Au4InSn (C2) by r2SCAN+rVV10 => density of electronic states g(E) within roughly 0.2 eV on either side of the Fermi level 0.286 states/eV per atom
VTa3P4 (Pmm2) by PET-OMat-S (machine-learned potential) => formation energy -0.86 eV per atom
Nb2W3C2N3 (Pm) by LDA => shortest center-to-vertex distance in the N coordination polyhedron 2.159 Å, distance from nitrogen to the furthest atom in its first coordination sphere 2.208 Å
Ni3Cu3Sn2 (Pm) by WC => formation energy -0.07 eV per atom
GeSe (germanium selenide), 2D sheet, biaxial in-plane strain ε = -2% by PBEsol => EA 3.38 eV
InGa2Al3N6 (Cm), +0.5% uniaxial strain parallel to [001] by r2SCAN => length of lattice vector a 16.68 Å, cell parameter along the b axis 3.188 Å, c-axis lattice parameter 5.219 Å, volumetric mass density 5.019 g cm⁻³, average nearest-neighbor distance 1.915 Å, shortest center-to-vertex distance in the N coordination polyhedron 1.852 Å
TaVO4 (Cmmm), lattice fixed to that of TaNbO4 by HSE06 => magnetic moment 0.33 μB per atom
B2NP (Pmm2) by HSE06@PBE => computed band-gap energy 2.01 eV
ZrMoTi2Si4 (Pmmm) by PBEsol => formation energy -0.48 eV per atom
Co4GeTi (P-6m2), 20 GPa by PBEsol => computed band-gap energy 0.00 eV
α-Ti (P63/mmc) by MACE-MPA-0 (machine-learned potential) => atomic volume 17.3 Å³ per atom; vs expt.: volume 17.66 Å³/atom (diffraction)
ordered Mg0.75Zn0.25S (Cmmm), 6 GPa by PET-OMat-S (machine-learned potential) => atomic volume 16.4 Å³ per atom
Ge5HfN8 (I-4) by PBEsol => volumetric mass density 6.494 g cm⁻³, average nearest-neighbor distance 1.857 Å, length of lattice vector a 6.956 Å, c-axis lattice parameter 6.909 Å, ⟨dNN⟩ (Hf site, 4-fold coordination) 1.998 Å
SbSI (Pnma), started as Pna21 by r2SCAN+D3(BJ) (remark: doubtful: it includes the strain energy of another functional's geometry) => ΔE (vs. Pnma phase) 0.03 meV per atom
Pb2CdH6 (I4/mmm) by PBEsol => formation energy 0.39 eV per atom
ordered Si0.375Ge0.625 (Pm) by r2SCAN => ⟨dNN⟩ (Si site, 4-fold coordination) 2.398 Å
W5Co (Cmmm), at 7.5 GPa by PBE => magnetic moment 0.27 μB per atom
Na2CdSnSe4 (C2/m), biaxial ε∥ = -0.75%, (010) plane by PET-OMAD-S (machine-learned potential) => atomic volume 23.6 Å³ per atom
Ru2CoCu (Pmmm), -3% biaxial strain in the (001) plane by MACE-MPA-0 (machine-learned potential) => elastic strain energy 26.16 meV per atom, average in-plane stress (σxx + σyy)/2 (tensile > 0) -10.93 GPa
GaAlBi2 (P-4m2), +2% uniaxial strain along [001] by r2SCAN (remark: without LO-TO splitting) => highest-frequency Γ mode without LO–TO splitting 291 cm^-1
CaCl2 (calcium chloride) (Fm-3m), [110]–[001] shear strain: +3.38% by PW91 (remark: without LO-TO splitting) => highest-frequency Γ mode without LO–TO splitting 188 cm^-1
Y6InAlN8 (C2/m) by PBEsol => lowest Γ-point phonon frequency excluding acoustic modes (imaginary reported as negative) -28.96 cm^-1
ThTi2O6 (thorium titanate) (C2/c), -1% uniaxial strain parallel to [010] by PBEsol => mh* (harmonic average over directions) 2.375 m_e, elastic strain energy 0.656 meV per atom, applied uniaxial stress (σ > 0 for tension) -1.722 GPa
Cd4PTe2Br (Pmm2), +1.6% uniaxial strain along [100] by HSE03 => computed band-gap energy 0.89 eV